DFT results

Q: What does r2SCAN give for HgP$_{2}$Ru (R3m, no. 160) (at 1.5 gigapascals)?
A: The change in volume is -1.470 %.

Measurements on Sb (R-3m) find a Young's modulus of 77.9 GPa (298 K). Measurements on Sb (trigonal, R-3m) find a shear modulus of 20 GPa.
Q: What does PET-OMat-S (machine-learned potential) give for antimony (Pm$\bar{3}$m, no. 221)?
A: The shear modulus (Hill average) is 27.89 GPa, the Young's modulus (Hill average) is 67.32 GPa, the elastic constant C11 is 132.5 GPa, the elastic constant C12 is -8.82 GPa and the elastic constant C44 is 13.21 GPa.

Task: estimate the r2SCAN result for GaGeHSr (P3m1, no. 156) ((10$\bar{1}$0) biaxial strain, ε = +1%).
Answer: lowest optical phonon at the zone centre (negative if imaginary) 111.2 cm⁻¹

Task: estimate the PBEsol result for CdS$_{2}$Zn (Pm, no. 6).
Answer: shortest distance from Cd to another atom 2.470 Å

Q: What does r2SCAN give for scandium aluminate (R32, no. 155)?
A: The mean electron effective mass is 2.01 electron masses.

As measured, unstrained MnNiO3 (R-3) has a saturation moment per atom of 0.088 μB (298 K, room temperature, not ground state).
Q: What does PBEsol give for ilmenite-type MnNiO3 (R-3) (-1.6% biaxial strain in the (11-20) plane)?
A: The net magnetic moment is 0.20 μB per atom.

Task: estimate the PBEsol result for AlMoW (I4mm, no. 107).
Answer: resistivity times mean free path, ρλ (mean over directions) 9.568 10⁻¹⁶ Ω m², resistivity times mean free path, ρλ (in the basal plane) 11.83 10⁻¹⁶ Ω m², resistivity times mean free path, ρλ (along c) 6.920 10⁻¹⁶ Ω m², Poisson's ratio (Hill average) 0.301, longitudinal speed of sound in a polycrystal 5.591 km/s and transverse speed of sound in a polycrystal 2.984 km/s

Task: estimate the HSE06@PBE result for a sheet of MgCdCl4 (+1.5% biaxial strain in its plane).
Answer: calculated band gap 5.69 eV

Task: estimate the PBE result for Ge$_{3}$N$_{8}$Sn$_{3}$ (Pm, no. 6) (+1% [001] uniaxial strain).
Answer: calculated smallest direct gap 0.520 eV

When AuMnSb (F-43m) is measured, the ordered moment is 4.2 μB (for Mn).
Q: What does LDA give for AuMnSb (I$\bar{4}$m2, no. 119)?
A: The density of states within about 0.4 eV of the Fermi level is 0.334 states/eV per atom and the largest spin moment on one atom is 3.928 μB.

Task: estimate the PBE result for CePtSi2 (Cmcm).
Answer: longest distance from Si to its first shell of neighbours 2.440 Å

Task: estimate the revTPSS result for CuMnSb (I$\bar{4}$m2, no. 119) (-4.5% [100] uniaxial strain).
Answer: net magnetic moment 0.00 μB per atom

Q: What does HSE06@PBE give for Na2TaNbO6 (Amm2)?
A: The calculated band gap is 5.81 eV.

Task: estimate the vdW-DF-cx result for MoSe$_{8}$W$_{3}$ (Pmm2, no. 25) ((010) biaxial strain, ε = +0.75%).
Answer: calculated smallest direct gap 1.095 eV

Q: What does PBEsol give for Ba$_{2}$O$_{6}$TiZr (P4/mmm, no. 123) (-1.5% [110] uniaxial strain) (remark: doubtful)?
A: The mean electron effective mass is 0.66 electron masses.

Task: estimate the r2SCAN result for AuCoFePd (Pmmm, no. 47).
Answer: density of states within about 0.2 eV of the Fermi level 0.573 states/eV per atom, mean Fermi velocity 3.904 10⁵ m/s, spin polarisation near the Fermi level -64.63 % and largest spin moment on one atom 3.283 μB

Task: estimate the GFN1-xTB (tight binding) result for NbS$_{8}$W$_{3}$ (P$\bar{6}$m2, no. 187) (-3% equibiaxial strain in (0001), other strain components zero).
Answer: density of states within about 0.4 eV of the Fermi level 0.264 states/eV per atom, energy relative to the unstrained cell 21.82 meV/atom and mean in-plane stress, positive in tension -7.432 GPa

Task: estimate the PBEsol result for PZT 50/50 (P4mm, no. 99).
Answer: calculated smallest direct gap 2.029 eV

In experiments on unstrained HgCr2S4 (Fd-3m), the ordered moment is 2.71 μB (for Cr, 4.2 K).
Q: What does LDA give for mercury chromium sulfide (Fd$\bar{3}$m, no. 227) (-1% [001] uniaxial strain)?
A: The density of states within about 0.4 eV of the Fermi level is 0.111 states/eV per atom, the spin polarisation near the Fermi level is 31.21 % and the largest spin moment on one atom is 2.970 μB.

Q: What does GFN1-xTB (tight binding) give for Ge$_{5}$Si$_{9}$ (R3m, no. 160)?
A: The volume is 22.8 Å³ per atom.

Q: What does PBE give for Pb$_{4}$Se$_{7}$Sn$_{3}$ (R$\bar{3}$m, no. 166) (R$\bar{3}$m-ordered, unlike-pair fraction 14%) (remark: doubtful: it includes the strain energy of another functional's geometry)?
A: The energy relative to the R-3m order with 43% unlike pairs is -1.336 meV/atom.

Task: estimate the revTPSS result for cubic barium ruthenate.
Answer: density of states within about 0.2 eV of the Fermi level 0.362 states/eV per atom, spin polarisation near the Fermi level -21.80 % and largest spin moment on one atom 1.472 μB

Task: estimate the rev-vdW-DF2 result for CdSe$_{2}$Sn (P4mm, no. 99).
Answer: formation energy -0.25 eV per atom

Task: estimate the PBE result for Nb$_{2}$Ta (Fmmm, no. 69) ((001) biaxial strain, ε = -1.6%).
Answer: lattice constant a 3.258 Å, lattice constant b 4.623 Å, lattice constant c 14.35 Å, density 11.27 g/cm³, mean distance to the nearest neighbour 2.828 Å and shortest distance from Nb to its first shell of neighbours 2.828 Å

Task: estimate the PBEsol result for Al$_{8}$As$_{5}$P$_{3}$ (Pm, no. 6) (ε = -3.6% along [001], all other strain components zero).
Answer: mean distance to the nearest neighbour 2.372 Å, shortest distance from Al to its first shell of neighbours 2.325 Å and longest distance from Al to its first shell of neighbours 2.433 Å

Task: estimate the PBEsol result for CdHgMgTe$_{3}$ (P3m1, no. 156).
Answer: shear modulus (Hill average) 13.06 GPa, Young's modulus (Hill average) 35.31 GPa, elastic constant C11 62.23 GPa, elastic constant C12 32.12 GPa and elastic constant C13 26.95 GPa

Q: What does MACE-MPA-0 (machine-learned potential) give for KLiTa2O6 (R3)?
A: The lowest optical phonon at the zone centre (negative if imaginary) is 48.60 cm⁻¹.

Q: What does PBE give for PbSSnTe (R3m, no. 160) ((11$\bar{2}$0) biaxial strain, ε = +1.2%)?
A: The strain normal to the (11-20) plane is -0.860 %.

Task: estimate the PBE+D3(BJ) result for NbS$_{3}$Se$_{3}$Sn$_{2}$ (P3m1, no. 156).
Answer: density of states within about 0.2 eV of the Fermi level 0.256 states/eV per atom

Task: estimate the revTPSS result for Al$_{4}$C$_{5}$HfZr (R3m, no. 160) (remark: doubtful: it includes the strain energy of another functional's geometry).
Answer: formation energy -0.52 eV per atom

Q: What does optB88-vdW give for Ga$_{2}$NP (P3m1, no. 156)?
A: The density of states within about 0.2 eV of the Fermi level is 0.084 states/eV per atom.

Q: What does SevenNet-l3i5 (machine-learned potential) give for BaO$_{6}$SnZr$_{2}$ (Pmm2, no. 25) (remark: without LO-TO splitting)?
A: The highest zone-center phonon frequency is 654 cm⁻¹.